First-principles data

Formula  Space group  System  Functional  Remark  Electron affinity χ [eV]  expt.
chalcopyrite In0.5Ga0.5P  -  (110) face, 8.0-Å-thick slab  PBEsol  -  4.07  -
β-GaS  -  two-dimensional (2D) nanosheet, thickness of 3 layers  HSE06@PBE  -  3.71  -
Bi2Te3  -  two-dimensional (2D) nanosheet  HSE06@PBE  -  4.10  -
InGaSe2  R3m  sheet, 1 layer  LDA  doubtful  4.46  -
hafnon (HfSiO4)  -  (110) face, 4.7-Å-thick slab  PBE  -  3.88  -
ordered Hf0.5Zr0.5S2  C2/m  two-dimensional (2D) nanosheet, 1L  PBE+D3(BJ)  -  5.27  -
K5RbCl6  C2/m  (010) face, 20.0-Å-thick slab  HSE06@PBE  -  1.19  -
ScBaO2I  Cmcm  (100) face, 12.1-Å-thick slab  r2SCAN+D3(BJ)-ATM  -  4.17  -
HfO2  Pca21  (010) face, 5.0-Å-thick slab  PBE  -  3.66  HfO2 (phase not stated): electron affinity 2.5 eV
Bi5SbSe9  -  sheet  r2SCAN  doubtful  4.98  -
β-Si3N4  -  (0001) face, 4.4-Å-thick slab  AM05  -  4.55  Si3N4 (amorphous): electron affinity 2 eV
ordered In0.5Al0.5N  P3m1  (11-20) face, 6.6-Å-thick slab  PBE  -  4.24  -
Cs2TiBrICl4  I4mm  (100) surface, 11.1 Å film  LDA  -  4.99  -
GaInAsBi  R3m  (11-20) face, 4.5-Å-thick slab  PBE  -  3.69  -
In2PSb  R3m  (11-20) surface, 8.8 Å film  PBE  doubtful: the smearing may have much effect on the result  3.87  -
PbO  P4/nmm  two-dimensional (2D) nanosheet, thickness of 2 layers  r2SCAN+rVV10  -  2.22  -
TaLuO4  Pc  (010) face, 15.3-Å-thick slab  PBE  -  3.42  -
PbSnS2  P4/mmm  (110) face, 8.8-Å-thick slab  vdW-DF-cx  -  3.67  -
3R-InSe  -  two-dimensional (2D) nanosheet, thickness of 2 layers  HSE06@PBE  -  4.38  InSe (layered, R3m): electron affinity 4.45 eV (few layers)
MgO  -  thin (110)-oriented layer, t ≈ 8 Å, outermost Mg atoms replaced with Cd  PBE  -  4.27  -
WSTe  Cm  sheet, 2 layers  r2SCAN+D3(BJ)-ATM  doubtful  4.26  -
B2PN  -  two-dimensional (2D) nanosheet  r2SCAN  -  2.96  -
CoLiF4  P21/c  (010) face, 4.8-Å-thick slab  r2SCAN+rVV10  not the ground state  7.07  -
H2CuSO5  P-1  two-dimensional (2D) nanosheet, 1L  LDA+U  -  6.07  -
hexagonal diamond Si  -  (10-11) face, 10.3 Å thick hydrogen-passivated film  r2SCAN  -  3.71  -
BiSbSe3  R3m  two-dimensional (2D) nanosheet, 1L  HSE06  doubtful  4.79  -
PbSnO2  Pmma  sheet, 1 layer  HSE06@PBE  -  1.89  -
Sn3Mg2O8  C2/m  (100) face, 14.8-Å-thick slab  PBE+D3(BJ)  -  4.14  -
rock-salt PbTe  Fm-3m  (001) surface, 16.4 Å film  PBE+SOC  -  4.35  PbTe (Fm-3m): electron affinity 4.7 eV
wurtzite AlAs  P63mc  (10-10) surface, 13.8 Å film  HSE06  -  3.63  AlAs (zincblende, F-43m): electron affinity 3.5 eV (298 K)
ZnI2O6  P3  two-dimensional (2D) nanosheet, 1L  HSE06@PBE  doubtful  1.36  -
ordered ZnS0.5Se0.5  R3m  (11-20) face, 7.9-Å-thick slab  PBE  -  3.79  -